ScRh3B (Pm-3m) | r2SCAN+rVV10 | cell volume per atom 13.6 A^3/atom [experiment: volume = 13.56 Å³/atom (diffraction)]
NbO2Br (P4mm) | HSE06 | theoretical band gap 2.76 eV
BaGe2H (P3m1), (11-20) surface | r2SCAN+rVV10 | surface energy 0.50 J/m^2
chalcopyrite ZnSnP2 | HSE06 | theoretical band gap 1.73 eV [experiment: band gap = 1.45 eV (298 K)]
ThIr2B2C (I4/mmm) | r2SCAN | cell volume per atom 12.9 A^3/atom
Sn in Al26Ga20B2N48 at −1% strain | VASP (PBEsol, Makov-Payne) | depth of the transition level between the +1 and −1 charge states -0.289 eV | correlation energy U of the defect center 0.677 eV
Zr2SiP3 (P-4m2) | LDA | D_calc 5.23 g/cm³ | N(EF) 0.24 per eV per atom
AlAs–40% GaAs solid solution with 10^18.43 cm⁻³ Cd doping, grown at 500 °C (anion share 0.3) | VASP (PBEsol with hybrid band edges) | log₁₀ of the valence-band hole concentration in cm⁻³ 17.32 | supersaturation in energy terms 0.577 eV
SnSe, doped with 10^18.63 cm⁻³ Na and 10^19.4 cm⁻³ Pb, grown at 300 °C with anion share 1 | VASP (PBEsol with hybrid band edges) (remark: an upper limit) | log10 of the compensating charge concentration in cm⁻³ 12
ThCr2Si2-type BaRh2As2 (I4/mmm) | r2SCAN+rVV10 | D_calc 7.77 g/cm³ | formation energy with respect to competing phases -108 meV/atom | cohesive energy (E_coh) 4.94 eV per atom | N(EF) 0.62 per eV per atom
Ag2PdTiO6 (C2/m) | rev-vdW-DF2 | net magnetic moment μ 0.00 μB/atom
YPt (Pm-3m), (110) surface | r2SCAN | WF 3.21 eV
Ge on GaInAs2 at −1% strain, cation first | VASP (LAK) (remark: positive if it keeps its carrier in the second material) | VBO -0.710 eV | conduction-band discontinuity ΔEC 0.173 eV
CuTaO3(10-14) slab (R-3c) | r2SCAN+rVV10 | semi-local DFT ionization potential (IP) 5.17 eV | semi-local DFT electron affinity (EA) 4.27 eV
orthorhombic Ag2SO4 (Fddd) | r2SCAN | net magnetic moment μ 0.00 μB/atom
KBiCo2O6 (P312) | r2SCAN | net magnetic moment μ 0.00 μB/atom
ordered Mg0.5Cd0.5Ag(110) slab (Fm-3m) | PBE | surface energy 0.77 J/m^2
BaYbSbH (P4/nmm) | r2SCAN+rVV10 | theoretical band gap 0.00 eV
BOF(100) slab (P21/c) | r2SCAN+D4 | ionisation energy 10.28 eV
NaIrSe2 (R-3m), hydrogen interstitial | r2SCAN, against HSE06's band edges | depth of the donor charge transition level from the CBM 0.80 eV | acceptor level above the VBM 0.95 eV | deepest defect energy level (above the VBM or below the CBM, whichever is closer) 0.80 eV
CuZnP (Pnma) | r2SCAN | formation enthalpy -0.11 eV per atom
Ca4P6N12Te (I-43m), ion: Cu, by: interstitial, directions: 1 | r2SCAN (on a learned potential's structures, which DFT didn't relax again where its forces were small, with any size correction from that potential's own relaxations) | Cu interstitial migration energy Em 2.58 eV
ordered Sr0.25Ca0.75O (R-3m) | r2SCAN | net magnetic moment μ 0.00 μB/atom
Al2O3: α-Al2O3 with 4 N added and 2 O removed, in charge state −2, structure 7f8c77 | Our DFT code (PBEsol) | net change in energy since the start 1.32 eV